Calculated properties

| Compound | Space group | System | measured | Method | Remark | Result |
|---|---|---|---|---|---|---|
| gadolinium aluminum garnet (Gd3Al5O12) | - | Cu(i) | - | r2SCAN meta-GGA | with the framework broken | binding energy of one added Cu atom -5.93 eV |
| rhombohedral Zr3NbC4 | R-3m | N(i) | - | r2SCAN meta-GGA | - | change of the cell's net moment with one N atom added 0.00 μB |
| monoclinic Ti6C3O2 | C2/m | (001) facet | - | the study of adsorption in the RPA (on RPBE's orbitals and structures) | - | energy of CO on one atom less that at its best other site, in the RPA 0.22 eV |
| rhombohedral TlTaBr3Cl3 | R3m | - | - | r²SCAN+rVV10 | - | energy of formation -1.29 eV/atom |
| Ag3Rh2IrS6 | C2/m | - | - | r2SCAN meta-GGA | - | density 6.51 g/cm³; energy above competing phases 0 meV/atom; cohesive energy 4.14 eV/atom |
| rhombohedral CaAl2As2O7 | R-3c | (11-20) facet | - | r2SCAN meta-GGA | - | ionization energy 6.68 eV |
| TaBeGa | C2/m | (20-1) surface | - | r2SCAN meta-GGA | - | surface energy 2.25 J/m2 |
| hexagonal Zr6AlTe2 | P-62m | - | - | DFT (PBEsol) | - | shear modulus 45 GPa; Young's modulus 119 GPa |
| tetragonal BaCaTi2O6 | P4/mmm | - | - | HSE06 hybrid DFT | - | calculated band gap 3.33 eV |
| zinc-blende GeSi | - | - | - | HSE06 hybrid DFT | - | complexity factor of the holes in HSE06 2.2; hole mass in HSE06, in the lightest direction 0.31 mₑ; hole mass in HSE06, in the heaviest direction 0.31 mₑ; least vertical distance from the holes' band to the next, near its edge, in HSE06 0.00 eV; assured complexity factor of the holes in HSE06 2.2; assured density-of-states mass of the holes in HSE06 0.53 mₑ |
| Na6Ge2Se7 | C2/c | - | volume 26.40 Å³/atom (293 K, diffraction) | r²SCAN+rVV10 | - | volume 25.8 Å³/atom |
| Er2MgSe4 spinel | - | - | - | r²SCAN+rVV10 | - | density 5.91 g/cm³; energy above competing phases 4 meV/atom |
| cubic CsAlO2 | Fd-3m | - | - | r²SCAN+rVV10 | - | calculated band gap 5.39 eV |
| tetragonal In2BiP | I-42d | (110) facet | - | r2SCAN meta-GGA | - | ionization energy 4.77 eV |
| hexagonal ThPdAl | P-62m | neutral V(Th) | - | r2SCAN meta-GGA | - | change of the net moment by a vacancy 0.00 μB |
| hexagonal MoGe2 | P6222 | - | MoGe2 (β, MoSi2 type, I4/mmm): density 8.91 g/cm³ (calculated from X-ray cell) | r2SCAN meta-GGA | - | density 8.88 g/cm³; energy above competing phases 93 meV/atom; cohesive energy 4.51 eV/atom; states at Fermi level 0.07 per eV per atom |
| tetragonal Cs2Te4O9 | I-42d | - | - | an optimally tuned hybrid (PBE-based, with a spin-orbit correction) | - | calculated excess of the least direct gap over the band gap, by the optimally tuned hybrid 0.00 eV |
| hexagonal Hf5CuPb3 | P63/mcm | (10-10) facet | - | r2SCAN meta-GGA | on (10−10), O next to Hf, H to Hf and Pb | barrier to splitting adsorbed H2O in r2SCAN 0.48 eV; transition-state energy for splitting H2O in r2SCAN -0.412 eV |
| MnP-type PtGe | Pnma | (011) surface | - | r2SCAN meta-GGA | - | surface energy 0.96 J/m2 |
| tetragonal MgZn3Te4 | P-4m2 | neutral V(Te), μ_Te at the Te-rich limit | - | r²SCAN+rVV10 | - | defect formation energy 3.53 eV |
| triclinic Fe7Ti5O18 | P1 | - | - | r2SCAN meta-GGA | the magnetic order is undecided | net moment 0.67 μB/atom |
| orthorhombic Nd3SbTe2 | Immm | - | - | r2SCAN meta-GGA | 4f moments left out | net moment 0.00 μB/atom |
| hexagonal SrCa2In6O12 | P-6 | - | - | HSE06 hybrid DFT | - | calculated least direct gap 3.49 eV; calculated band gap with spin-orbit coupling 3.49 eV; density 6.44 g/cm³; energy above competing phases 26 meV/atom |
| VCu63 | Fm-3m | - | - | r2SCAN meta-GGA | - | shear modulus 58 GPa; Young's modulus 156 GPa |
| tetragonal Zn2TeSe | P-4m2 | - | ZnSe0.5Te0.5 (alloy, F-43m): band gap 2.12 eV | HSE06 hybrid DFT | - | calculated band gap 1.99 eV |
| monoclinic LiTc3As2 | C2/m | - | - | r2SCAN meta-GGA | - | calculated band gap 0.00 eV |
| hexagonal Zr5Ir3 | P63/mcm | - | - | r2SCAN meta-GGA | - | shear modulus 51 GPa; Young's modulus 138 GPa |
| Nb15OsB16 | Cmm2 | (241) surface | - | r2SCAN meta-GGA | - | surface energy 2.97 J/m2 |
| tetragonal HfVGa | I4/mmm | - | - | r²SCAN+rVV10 | - | net moment 0.00 μB/atom |
| cubic In4SbAs3 | P-43m | - | - | r²SCAN+rVV10 | - | net moment 0.00 μB/atom |
| hexagonal NdNi4Ga6 | P-6m2 | (30-31) facet, NM calculation | - | r2SCAN meta-GGA | - | surface energy 1.39 J/m2 |
| monoclinic SrZn15Si16As16P16 | C2 | - | - | r²SCANh | - | energy of formation -0.35 eV/atom |